Calculated properties

cubic perovskite BaSnO3 / DFT (LDA) / V/N: 13.6 Å^3/atom; vs experiment: volume = 13.87 Å³/atom (diffraction)
half-Heusler HfNiSn in F-43m / optB86b-vdW / V/N: 18.6 Å^3/atom; vs experiment: volume = 18.76 Å³/atom (diffraction)
Li(H2SeO3)(HSeO3) in Pc, on the r2SCAN structure / evGW0 / computed minimum direct band gap: 7.68 eV; vs experiment: optical gap = 4.9 eV (single crystal, 293 K, optical absorption edge)
ilmenite NaBiO3, at the r2SCAN geometry / B3LYP / computed minimum direct band gap: 2.99 eV
L12 UAl3 / RPBE (remark: in its own antiferromagnetic order) / net spin moment: 0.00 μB/atom
UO2 in Fm-3m / vdW-DF3-opt2 / bulk modulus K: 213 GPa; vs experiment: bulk modulus = 212 GPa (cubic, 293 K, polycrystal average from single-crystal data)
K2CrO4 in Pnma / PBE+D3 (remark: of the electrons alone, at long wavelengths) / optical refractive index: 1.67 / birefringence magnitude: 0.0179; vs experiment: refractive index = 1.74 (orthorhombic, at 589 nm, 298 K, anisotropic crystal)
LiMgVO4 in Cmcm / DFT (r2SCAN) / static k value: 8.9; vs experiment: static permittivity = 9.1 (microwave dielectric measurement)
orthorhombic AgNbO3 in Pbcm / DFT (r2SCAN) / cohesive energy E_coh: 5.64 eV atom⁻¹
Ce3Ga3Ge2O10S3 in P-62c / revPBE+D3 / computed VBM–CBM gap: 0.14 eV
Li2SO4·H2O in P21 / DFT (LDA) / ε_inf: 2.37
marcasite-type RuAs2 in Pnnm / DFT-PBEsol / length of lattice vector a: 5.429 angstrom / b: 6.168 angstrom / c: 2.967 angstrom; vs experiment: a = 5.428, b = 6.183, c = 2.969 Å (diffraction, on the paper's own axes)